Computed values

compound  space group  theory  volume [Å³ per atom]  lab value
SbSCl  Pmc21  r2SCAN+D4  25.8  -
Na3Cr4O12  C2  r2SCAN+U  14.4  -
RbAgCl4  I4/mcm  r2SCAN+rVV10  30.1  -
Ni2MnGa  I4/mmm  DFT (PBE)  12.2  -
Rb2KTlTe4  P-6m2  r2SCAN+rVV10  42.9  -
Co2NiPdN  P4/mmm  DFT (PBE)  11.0  -
Sr3Fe8Ge2As6  Cmm2  DFT (r2SCAN)  20.7  -
NaAcSe2  P-3m1  r2SCAN+rVV10  31.0  -
Rh2CdIn  Fm-3m  DFT (r2SCAN)  16.3  -
Li2Cr3NbO8  P63mc  r2SCAN+U  10.1  -
Cs2Cr3Se4  Fmm2  DFT (PBE)  30.8  -
Mn3O4  I41/amd  hybrid DFT (HSE06)  11.2  volume 11.22 Å³/atom (diffraction)
ThCI  C2/m  r2SCAN+rVV10  26.7  -
RbY2F7  Cmmm  hybrid DFT (HSE06)  17.4  -
LaVSe3  Cmcm  DFT (PBE)  23.1  -
Y5ScO9  Cm  DFT (r2SCAN)  13.3  -